Crystal, Space group, Case, Functional, Remark, Result, experiment
orthorhombic Sc₄BaO₇, Pmmn, -, r²SCAN, -, computed min. direct gap 4.799 eV, -
orthorhombic hafnium(IV) selenide, Pnma, -, HSE06, -, computed min. direct gap 0.813 eV, "HfSe2 (1T, P-3m1): smallest direct gap 2.02 eV (reflectivity)"
trigonal B₂PSb, P3m1, -, AM05, doubtful: the gap is so narrow that the bands may be crossed or inverted, computed min. direct gap 0.643 eV, -
trigonal Pb₂SrTe₃, P3̄m1, -, GLLB-SC, -, computed min. direct gap 2.194 eV, -
cubic Hf₂Sc₂O₇, Fd3̄m, -, LDA, -, computed min. direct gap 2.252 eV, -
trigonal ordered In₀.₅Al₀.₅P₀.₅As₀.₅, P3m1, +1.5% uniaxial strain parallel to [11̄00], MGGAC, -, computed min. direct gap 2.068 eV, -
C20H14S2, P21/c, at 2 GPa, HSE06+D3, -, computed min. direct gap 1.622 eV, -
stannite-type HgCu₂GeS₄, -, "+2% biaxial strain parallel to (100), zero out-of-plane strain", HSE06, -, computed min. direct gap 1.073 eV; strain energy 7.284 meV/atom; avg. in-plane stress (+ = tension) 2.766 GPa, "unstrained HgCu2GeS4 (high-temperature orthorhombic, Pmn21): band gap 1.6 eV"
orthorhombic zirconium orthogermanate, Cmmm, -, HSE06@PBE, -, computed min. direct gap 3.211 eV, -
monoclinic TiCdBaSe₄, P2₁/m, (100)-plane biaxial strain: +2%, M06-2X, -, computed min. direct gap 5.001 eV, -
tetragonal Al₂In₄Sb₃As₃, P4̄m2, (001)-plane biaxial strain: -1.2%, M08-HX, -, computed min. direct gap 2.787 eV; median energy of optical excitations 6.576 eV, -
tetragonal La₂SrSe₂F₄, I4/mmm, cell parameters taken from SrLa₂S₂F₄, HSEsol, -, computed min. direct gap 1.957 eV, -